First-principles data

Mg2CdHgSe4 (space group Pm) (+1.5% biaxial strain in the (100) plane) was studied in MACE-MPA-0 (machine-learned potential), where its volume equals 30.8 Å³ per atom.

MgLu2TiO6 (space group R-3) was studied in DFT (PBEsol), where its elastic Debye temperature equals 466.4 K.

Within PET-OMat-S (machine-learned potential), tetragonal Ta2AuAl (space group P4/mmm) is found to have a shear modulus (Hill average) of 67.46 GPa, a Young's modulus (Hill average) of 178.5 GPa, an elastic constant C11 of 297.4 GPa, an elastic constant C12 of 67.36 GPa, an elastic constant C13 of 143.2 GPa and an elastic constant C33 of 210.2 GPa.

Within DFT (LDA), monoclinic ordered Hf0.5Ti0.5SeTe (space group P2/m) (+2% [010] uniaxial strain) is found to have a density of states within about 0.2 eV of the Fermi level of 0.308 states/eV per atom, an energy relative to the unstrained cell of 2.371 meV/atom and a uniaxial stress, positive in tension of 1.518 GPa.

cubic ZrIn6 (space group Fm-3m) was studied in AM05, where its bulk modulus equals 59 GPa.

Within PBEsol+DMFT, tetragonal CrMn2Pt (space group P4/mmm) is found to have a largest lasting moment of a d shell in the paramagnet of 1.574 μB, a largest instantaneous moment of a d shell of 2.564 μB and a mass enhancement of the quasiparticles of 3.157.

Within TPSS, orthorhombic Zr4CN (space group Cmmm) (biaxially strained by -2% in the (010) plane) is found to have a volume of 16.1 Å³ per atom.

HfTiMnCo (space group P4mm) was studied in r²SCAN+rVV10, where its energy of formation equals -0.23 eV per atom.

Experiment gives unstrained LaLuO3 (perovskite, Pnma) an optical gap of 5.6 eV. orthorhombic LaLuO3 (+2% axial strain along [100] at fixed cross-section) was studied in HSEsol, where its computed band gap equals 6.13 eV.

Within hybrid DFT (HSE06), triclinic NaAuHPS4 (space group P1) is found to have a computed band gap of 3.84 eV.

Within r²SCAN+rVV10, orthorhombic CrB4 (space group Immm) is found to have a density of states within about 0.2 eV of the Fermi level of 0.097 states/eV per atom.

Within DFT (r2SCAN), rhombohedral NaH3N3C3O3Cl (space group R3m) (remark: doubtful) is found to have a mean electron mass of 4.95 electron masses.

Within DFT (r2SCAN), hexagonal ZnZr3 (space group P63/mmc) (in the MgZr3 lattice) is found to have a mean distance to the nearest neighbour of 3.086 Å and a mean distance from the Zn site to its 12 nearest neighbours of 3.153 Å.

Within vdW-DF-C09, monoclinic ordered Na3AlAs1.5P0.5 (space group Cm) is found to have an energy of formation of -0.54 eV per atom.

Within PET-OMAD-S (machine-learned potential), hexagonal Ba2CuZnAl2 (space group P-6m2) (remark: without LO-TO splitting) is found to have a top optical phonon of 265 cm⁻¹.

trigonal BaCa2Br6 (space group P-31m) was studied in DFT (r2SCAN), where its energy of formation equals -2.49 eV per atom.

Within hybrid DFT (HSE06), SrAl2C2 (space group P-3m1) (+1% biaxial strain in the (0001) plane, other dimensions held) is found to have a computed band gap of 1.14 eV.

Within hybrid DFT (HSE06), monoclinic ordered Hg0.5Zn0.5Se0.75S0.25 (space group C2) is found to have an energy of formation of -0.59 eV per atom.

Within MACE-MPA-0 (machine-learned potential), cubic ordered Al0.75In0.25As (space group P-43m) (P = 1.5 GPa) is found to have a volume of 24.3 Å³ per atom.

AuCu4InSn2 (space group Pmm2) was studied in optB86b-vdW (remark: doubtful: it includes the strain energy of another functional's geometry), where its energy of formation equals 0.04 eV per atom.

Within hybrid DFT (HSE06), delafossite LaCuO2 (space group R-3m) (biaxially strained by -2.4% in the (0001) plane) is found to have a computed smallest direct gap of 4.057 eV, an energy relative to the unstrained cell of 12.09 meV/atom and a mean in-plane stress, positive in tension of -4.572 GPa.

In the lab, Sn3O4 (P21/c) shows a band gap of 2.61 eV (nanostructure, diffuse reflectance). monoclinic Sn3O4 (space group P21/c) (+2% [001] uniaxial strain) was studied in TM, where its computed band gap equals 1.75 eV.

hexagonal InFeO3 (space group P63/mmc) (P = 9 GPa) was studied in WC (remark: not the ground state), where its computed band gap equals 0.00 eV.

Within BEEF-vdW, K2LiScBr6 (space group I4/m) is found to have an energy of formation of -1.90 eV per atom.

Within hybrid DFT (HSE06), orthorhombic Sc6AlN7 (space group Immm) (biaxially strained by -1.6% in the (001) plane) is found to have a longest distance from N to its first shell of neighbours of 2.254 Å and a strain normal to the (001) plane of 0.725 %.

orthorhombic CaPdO3 (space group Cmcm) was studied in DFT (PBEsol), where its energy of formation equals -1.59 eV per atom.

As measured, Mg3N2 (Ia-3) has a formation enthalpy of -110.24 kcal/mol (298.15 K). Mg3N2 (space group P63/mmc) was studied in DFT (r2SCAN), where its energy of formation equals -0.85 eV per atom.

Na2CuAsS4 (space group I-42m) was studied in HISS, where its computed band gap equals 2.70 eV.

In experiments on unstrained VPd3 (I4/mmm), the volume is 14.34 Å³/atom (diffraction). Within MEAM (force field), L12 VPd3 (+0.75% [111] uniaxial strain) (remark: not the ground state) is found to have a volume of 14.5 Å³ per atom.

MgLiCuSnS4 (space group I-4) was studied in MACE-MPA-0 (machine-learned potential), where its volume equals 21.7 Å³ per atom.

Within DFT (PBEsol), monoclinic K3La3S3Te2Se (space group Cm) is found to have a static permittivity of 13.1.

Within N12, trigonal ordered In0.5Al0.5P (space group P3m1) (biaxially strained by -1.5% in the (0001) plane) is found to have an energy relative to the unstrained cell of 5.585 meV/atom and a mean in-plane stress, positive in tension of -2.723 GPa.